Compound, Space group, Case, Method, Result, experiment
Sc3O, R-3c, -, PBEsol, calculated E_gap 0.00 eV, -
C18H10Cl2O2S2, P-1, at 2 GPa, rVV10, mean atomic volume 10.0 Å³ per atom, "C18H10Cl2O2S2 (P-1) at ambient pressure: volume = 11.20 Å³/atom (130 K, diffraction)"